Calculated properties

Q: What does PBE+D3(BJ) give for In3GaSe4 (space group P3m1)?
A: The elastic stiffness constant C33 is 34.56 GPa and the elastic stiffness constant C44 is 10.07 GPa.

Q: What does PBEsol give for K2Na2OI2 (space group I4/mmm)?
A: The elastic stiffness constant C33 is 43.50 GPa, the elastic stiffness constant C44 is 5.17 GPa, the ν_VRH is 0.303, the polycrystalline longitudinal elastic wave velocity vl is 3.023 km s⁻¹, the vt (polycrystal) is 1.606 km s⁻¹ and the θD from elastic constants is 171.5 K.

Task: estimate the LDA result for tetragonal YSn₂Pb (space group P4/mmm).
Answer: elastic stiffness constant C33 82.65 GPa, elastic stiffness constant C44 30.35 GPa and ν_VRH 0.372

Q: What does PBEsol give for PbAs2O6 (space group P-31m) (on the lattice of HgAs2O6)?
A: The elastic stiffness constant C33 is 177.9 GPa, the elastic stiffness constant C44 is 76.17 GPa, the ν_VRH is 0.327, the polycrystalline longitudinal elastic wave velocity vl is 6.150 km s⁻¹, the vt (polycrystal) is 3.122 km s⁻¹ and the θD from elastic constants is 460.1 K.

Task: estimate the PBE result for trigonal Cd₂BeS₂Se (space group P3m1).
Answer: elastic stiffness constant C33 125.7 GPa, elastic stiffness constant C44 15.77 GPa and hole effective mass (harmonic mean over directions) 0.327 m₀

Q: What does PBEsol give for BaPbHf2O6 (space group P4/mmm)?
A: The elastic stiffness constant C33 is 345.2 GPa, the elastic stiffness constant C44 is 77.45 GPa, the ν_VRH is 0.267, the polycrystalline longitudinal elastic wave velocity vl is 5.668 km s⁻¹, the vt (polycrystal) is 3.198 km s⁻¹ and the θD from elastic constants is 437.6 K.

Task: estimate the PBE result for wurtzite carborundum (started as wurtzite).
Answer: elastic stiffness constant C33 531.7 GPa, elastic stiffness constant C44 149.8 GPa and ΔE (vs. P63mc phase) 3.66 meV/atom

Task: estimate the PBE+D4 result for trigonal InGaN₂ (space group P3m1).
Answer: elastic stiffness constant C33 293.8 GPa, elastic stiffness constant C44 58.03 GPa, ν_VRH 0.297, hardness (Vickers, empirical estimate) 10.43 GPa, polycrystalline longitudinal elastic wave velocity vl 6.094 km s⁻¹ and vt (polycrystal) 3.274 km s⁻¹

Q: What does GFN1-xTB (tight binding) give for trigonal ZrWSSe₃ (space group P3m1)?
A: The elastic stiffness constant C33 is 71.06 GPa, the elastic stiffness constant C44 is 7.11 GPa and the ν_VRH is 0.318.

Task: estimate the r²SCAN+SOC result for tetragonal Y₂Al₅In (space group I4/mmm).
Answer: elastic stiffness constant C33 164.1 GPa, elastic stiffness constant C44 63.39 GPa, ν_VRH 0.172, polycrystalline longitudinal elastic wave velocity vl 6.082 km s⁻¹, vt (polycrystal) 3.828 km s⁻¹ and θD from elastic constants 462.1 K

Task: estimate the PBE+D3(BJ) result for 3R-indium(II) selenide.
Answer: elastic stiffness constant C33 34.58 GPa, elastic stiffness constant C44 10.48 GPa and ν_VRH 0.267
As measured, InSe (R3m) has a C33 of 36 GPa.

Q: What does PBE give for NaCuAs (space group P63/mmc)?
A: The elastic stiffness constant C33 is 37.15 GPa, the elastic stiffness constant C44 is 11.05 GPa, the ν_VRH is 0.295, the polycrystalline longitudinal elastic wave velocity vl is 3.970 km s⁻¹, the vt (polycrystal) is 2.142 km s⁻¹ and the θD from elastic constants is 257.1 K.

Task: estimate the r2SCAN result for trigonal Al₆PAs₂Sb₃ (space group P3m1).
Answer: elastic stiffness constant C33 135.1 GPa, elastic stiffness constant C44 33.20 GPa, ν_VRH 0.256, hardness (Vickers, empirical estimate) 5.740 GPa, polycrystalline longitudinal elastic wave velocity vl 5.509 km s⁻¹ and vt (polycrystal) 3.155 km s⁻¹

Task: estimate the LDA result for matlockite (PbFCl).
Answer: elastic stiffness constant C33 86.65 GPa, elastic stiffness constant C44 22.92 GPa, ν_VRH 0.343, polycrystalline longitudinal elastic wave velocity vl 3.617 km s⁻¹, vt (polycrystal) 1.770 km s⁻¹ and θD from elastic constants 221.8 K

Task: estimate the RPBE result for tetragonal Al₂SbAs (space group P4̄m2).
Answer: elastic stiffness constant C33 85.19 GPa, elastic stiffness constant C44 41.61 GPa, ν_VRH 0.243, hardness (Vickers, empirical estimate) 5.028 GPa, polycrystalline longitudinal elastic wave velocity vl 5.077 km s⁻¹ and vt (polycrystal) 2.958 km s⁻¹

Q: What does PBEsol give for wurtzite aluminium nitride (space group P6₃mc)?
A: The elastic stiffness constant C33 is 356.2 GPa, the elastic stiffness constant C44 is 112.0 GPa, the ν_VRH is 0.251, the hardness (Vickers, empirical estimate) is 18.16 GPa, the polycrystalline longitudinal elastic wave velocity vl is 10.54 km s⁻¹ and the vt (polycrystal) is 6.077 km s⁻¹.
In the lab, it shows a C33 of 395 GPa (wurtzite), a C44 of 118 GPa, a Poisson's ratio of 0.24 (ceramic), a Vickers hardness of 1230 kgf/mm², or 12.06 GPa (wurtzite), a longitudinal speed of sound of 10127 m/s (wurtzite) and a transverse speed of sound of 6.27 km/s (typical polycrystalline ceramic, density 3.23 g/cm3).

Q: What does LDA give for alpha-GeTe (space group R3m)?
A: The elastic stiffness constant C33 is 63.05 GPa, the elastic stiffness constant C44 is 43.21 GPa, the ν_VRH is 0.209, the polycrystalline longitudinal elastic wave velocity vl is 3.858 km s⁻¹, the vt (polycrystal) is 2.341 km s⁻¹ and the θD from elastic constants is 259.7 K.
In the lab, it shows a Poisson's ratio of 0.27 (resonant ultrasound spectroscopy at room temperature), a longitudinal speed of sound of 3.3 km/s (polycrystal, resonant ultrasound spectroscopy), a transverse speed of sound of 1.8 km/s (polycrystal, resonant ultrasound spectroscopy) and a Debye temperature of 166 K (calorimetric, low-temperature limit).

Q: What does PBEsol give for LaAlGe (space group I41md)?
A: The elastic stiffness constant C33 is 170.7 GPa, the elastic stiffness constant C44 is 61.69 GPa, the ν_VRH is 0.227, the polycrystalline longitudinal elastic wave velocity vl is 5.074 km s⁻¹, the vt (polycrystal) is 3.016 km s⁻¹ and the θD from elastic constants is 350.5 K.
Experiment gives it a Debye temperature of 436 K (LaPtSi-type tetragonal, calorimetric, heat capacity).

Task: estimate the PBE result for WC-type NbN (space group P-6m2).
Answer: elastic stiffness constant C33 762.8 GPa and elastic stiffness constant C44 214.9 GPa

Task: estimate the PBEsol result for Ba2ZrSnO6 (space group P4/mmm).
Answer: elastic stiffness constant C33 300.0 GPa, elastic stiffness constant C44 89.07 GPa, ν_VRH 0.248, polycrystalline longitudinal elastic wave velocity vl 6.528 km s⁻¹, vt (polycrystal) 3.779 km s⁻¹ and θD from elastic constants 514.3 K

Q: What does PBEsol give for MoNb2CN2 (space group P3m1)?
A: The elastic stiffness constant C33 is 433.1 GPa, the elastic stiffness constant C44 is 129.4 GPa, the ν_VRH is 0.329, the polycrystalline longitudinal elastic wave velocity vl is 7.500 km s⁻¹, the vt (polycrystal) is 3.784 km s⁻¹ and the θD from elastic constants is 577.2 K.

Task: estimate the GFN1-xTB (tight binding) result for hexagonal ZrMoS₄ (space group P6̄m2) (remark: doubtful: it relaxed to a cell whose proportions differ from the given one's by over 8%).
Answer: elastic stiffness constant C33 75.80 GPa and elastic stiffness constant C44 7.32 GPa

Q: What does PBEsol give for 4H-copper?
A: The elastic stiffness constant C33 is 285.7 GPa and the elastic stiffness constant C44 is 46.07 GPa.

Task: estimate the PBE result for cassiterite (tin(IV) oxide).
Answer: elastic stiffness constant C33 374.7 GPa, elastic stiffness constant C44 84.36 GPa and ν_VRH 0.289
As measured, SnO2 (P42/mnm) has a C33 of 449 GPa (single crystal, ultrasonic pulse superposition), a C44 of 103 GPa (single crystal, ultrasonic pulse superposition) and a Poisson's ratio of 0.291 (polycrystal, 293 K).